Calculated properties

MoCoRhAl₃ [Pmma], SL with (m, n) = (2, 2)
functional: SevenNet-l3i5 (machine-learned potential)
mean atomic volume: 13.5 Å³ per atom

HfZrNi2Au2Al2 [P-3m1], 2 + 2 superlattice
functional: DFT-PBEsol
mean atomic volume: 16.1 Å³ per atom

Ni₂BiSb [Amm2]
functional: DFT-r2SCAN
mean atomic volume: 17.7 Å³ per atom

SrMgCu₂ [P4/mmm]
functional: DFT-r2SCAN
mean atomic volume: 20.8 Å³ per atom

ZnSnTe₂ [R-3m], SL with (m, n) = (1, 1)
functional: PET-OMat-S (machine-learned potential)
mean atomic volume: 28.0 Å³ per atom

cubic antiperovskite Ca₃GeO [Pm-3m]
functional: SOGGA
mean atomic volume: 20.4 Å³ per atom
observed: volume 21.14 Å³/atom (diffraction)

Ti₂Ru₃BiSb [R3m], SL with (m, n) = (2, 2)
functional: MACE-MPA-0 (machine-learned potential)
mean atomic volume: 17.4 Å³ per atom

Zr₃Sn [P6₃/mmc]
functional: DFT-PBEsol
mean atomic volume: 21.5 Å³ per atom
observed: Zr3Sn (Pm-3n): volume 22.31 Å³/atom (diffraction)

NiPtGe₄ [P2/m], SL with (m, n) = (1, 1)
functional: DFT-PBEsol
mean atomic volume: 16.2 Å³ per atom

PdPbS [Pca2₁]
functional: MACE-MPA-0 (machine-learned potential)
remark: doubtful: it relaxed to a cell whose proportions differ from the given one's by over 8%
mean atomic volume: 21.4 Å³ per atom

Hf2HgN [P63/mmc]
functional: HSE12+SOC
mean atomic volume: 16.5 Å³ per atom

Zr₈Rh₂CuAg [Pmmm], SL with (m, n) = (1, 1)
functional: DFT-r2SCAN
mean atomic volume: 19.7 Å³ per atom

ordered MgS₀.₅Se₀.₂₅Te₀.₂₅ [P-4m2]
functional: DFT-r2SCAN
mean atomic volume: 25.9 Å³ per atom

Zr₂Mn₂Co₂SnPb [Pmn2₁], SL with (m, n) = (2, 2)
functional: PET-OMat-S (machine-learned potential)
mean atomic volume: 15.8 Å³ per atom

Ti₄Ag [I4/mmm]
functional: r²SCAN+D3(BJ)
mean atomic volume: 16.8 Å³ per atom

ReB [I4₁/amd]
functional: DFT-r2SCAN
mean atomic volume: 10.1 Å³ per atom